First-principles data

| formula | space group | case | functional | remark | highest phonon wavenumber at q = 0 (without LO–TO splitting) [cm^-1] | observed |
|---|---|---|---|---|---|---|
| HfSn2Se6 | R-3 | uniaxial [11-20] strain of +1.2% | rVV10 | without LO-TO splitting | 207 | - |
| Cs2TiBr5I | I4mm | (110) biaxial strain, ε = +0.5% | DFT-PBEsol | without LO-TO splitting | 253 | - |
| Ca2ZnNi2 | Immm | +0.8% biaxial strain in the (100) plane | HSEsol | without LO-TO splitting | 215 | - |
| TiCrMo | Imma | - | DFT-PBEsol | without LO-TO splitting | 398 | - |
| Ni2In2Sb | P-3m1 | lattice fixed to that of Au2In2Sb | DFT-PBEsol | without LO-TO splitting | 194 | - |
| Nb2Se5 | C2/c | - | DFT (r2SCAN) | without LO-TO splitting | 296 | - |
| Al3Ga2Sb2As3 | Cm | (001) biaxial strain, ε = -1% | hybrid DFT (HSE06) | without LO-TO splitting | 365 | - |
| Cu2CdSiSSe3 | Cm | under uniaxial strain of +1.6% in the [100] direction, other dimensions fixed | PET-MAD-S 1.6+D3(BJ) (machine-learned potential) | without LO-TO splitting | 442 | - |
| InAlB2N4 | Pmm2 | - | DFT-PBEsol | without LO-TO splitting | 898 | - |
| Sr2Sc3InO8 | Cm | (100) biaxial strain, ε = +2.25% | DFT-PBEsol | without LO-TO splitting | 619 | - |
| InZnF3 | Pm-3m | - | DFT-PBEsol | without LO-TO splitting | 369 | - |
| C2HgN2 | I-42d | - | PET-OMAD-S+D3(BJ) (machine-learned potential) | without LO-TO splitting | 2227 | highest zone-centre phonon = 2194 cm⁻¹ (infrared spectroscopy) |
| Na2Ag2ThS4 | C2/m | - | DFT (r2SCAN) | without LO-TO splitting | 291 | - |
| CsScCdCl6 | P312 | - | DFT (LDA) | without LO-TO splitting | 326 | - |
| Mg2ScPd2 | C2/m | uniaxial [001] strain of +0.8% | PET-OMAD-S (machine-learned potential) | without LO-TO splitting | 284 | - |
| W2MoAl | P4_2/mmc | - | DFT-PBEsol | without LO-TO splitting | 361 | - |
| Ge2STe | R3m | - | rVV10 | without LO-TO splitting | 216 | - |
| Cs2PbZn2Se4 | C2/m | on the lattice of Cs2PbZn2S4 | DFT-PBEsol | without LO-TO splitting | 247 | - |
| CsKH2Br4 | I422 | lattice fixed to that of CsKH2Cl4 | SevenNet-0+D3(BJ) (machine-learned potential) | without LO-TO splitting | 612 | - |
| KInSe2 | I-4m2 | - | DFT-PBEsol | without LO-TO splitting | 226 | - |
| Pb2SnGeP4 | I-4 | lattice fixed to that of Cd2SnGeP4 | DFT (r2SCAN) | without LO-TO splitting | 420 | - |
| Au3Ag4 | Immm | uniaxial [010] strain of +3.6% | DFT (r2SCAN) | without LO-TO splitting | 148 | - |
| chalcopyrite copper gallium telluride | - | under uniaxial strain of +1.5% in the [001] direction, other dimensions fixed | DFT-PBEsol | without LO-TO splitting | 201 | - |
| ordered Sn0.25Si0.75 | Pmmn | (010) biaxial strain, ε = -1.5% | DFT-PBEsol | without LO-TO splitting | 496 | - |
| ZnSnSb2 (zinc tin antimonide) | I-42d | uniaxial [110] strain of -3% | DFT-PBEsol | without LO-TO splitting | 208 | - |
| Ga7AlTe8 | P3m1 | - | rVV10 | without LO-TO splitting | 367 | - |
| Hf3TaN | Pm-3m | - | DFT-PBEsol | without LO-TO splitting | 543 | - |
| Al4P2AsSb | P-42m | - | GFN1-xTB (tight binding) | without LO-TO splitting | 393 | - |
| Th2NAsO | P3m1 | (0001) biaxial strain, ε = +0.5% | DFT (r2SCAN) | without LO-TO splitting | 491 | - |
| PtCoGeSi | Pmn2_1 | - | DFT-PBEsol | without LO-TO splitting | 463 | - |
| ZrCuSiAs-type LaZnAsO | - | - | DFT (LDA) | without LO-TO splitting | 454 | - |
| γ-silicon nitride | Fd-3m | under +5.4% shear between [001] and [110] | DFT-PBEsol | without LO-TO splitting | 964 | unstrained Si3N4 (P63/m): highest zone-centre phonon = 1047 cm⁻¹ (Raman) |